DFT results

[PBEsol] In2Ga2AsP3 in P3m1: formation energy from the elements = -0.2 eV/atom
[r2SCAN] zinc-blende BP in F-43m, -2% uniaxial strain along [110]: average volume per atom = 11 Å³/atom [measured: unstrained BP (F-43m): volume 11.77 Å³/atom (diffraction)]
[r2SCAN] K2AlInO4 in P2/m (remark: doubtful): directionally averaged hole effective mass (harmonic mean) = 1.486 m₀
[MACE-MPA-0 (machine-learned potential)] Ti4C5 in I4/m: formation energy from the elements = -0.1 eV/atom
[LDA] tetragonal F4 Nb1 in I4/mmm, tetragonal: DOS within ~0.4 eV of E_F = 0.579 states/eV per atom
[MS-B86bl] CaPb3Ga4O10 in P1 (remark: doubtful: it includes the strain energy of another functional's geometry): formation energy from the elements = -1.5 eV/atom
[BEEF-vdW] trigonal F6 Li1 Rb1 Zn1 in P312, trigonal, uniaxial strain ε = -1.5% along [0001]: average volume per atom = 17 Å³/atom
[PBEsol+U] monoclinic Ag2 Au1 Co1 O4 in Pm, monoclinic: magnetization M = 0.0 μ_B/atom
[r2SCAN] orthorhombic Hf1 Ni1 Si2 in Pmn2_1, orthorhombic: average volume per atom = 14 Å³/atom
[rVV10] monoclinic Ba1 Br6 Ge2 in C2/m, monoclinic: electron effective mass m* = 0.52 m₀
[M11-L] Ga2Al2N3P in Cmm2: electron effective mass m* = 0.26 m₀
[r2SCAN] orthorhombic Al4 Ga1 N5 in Immm, orthorhombic, [010] axis strained by +3%, remaining dimensions unchanged: mean NN distance = 2.027 Å, minimum distance from Ga to its nearest neighbors = 2.081 Å, distance from gallium to the furthest atom in its first coordination sphere = 2.098 Å
[HSE06] trigonal Al1 Ga1 In2 Sb4 in P3m1, trigonal: formation energy from the elements = -0.2 eV/atom
[LDA] tetragonal Ge1 Mg2 Se4 in I-42m, tetragonal: electron effective mass m* = 0.68 m₀
[r2SCAN] B19 MoRh (remark: without LO-TO splitting): highest optical phonon frequency at Γ = 217 1/cm
[evGW0@r2SCAN] rhombohedral Hg2 Mg3 S5 in R3m, rhombohedral: theoretical band gap = 2.1 eV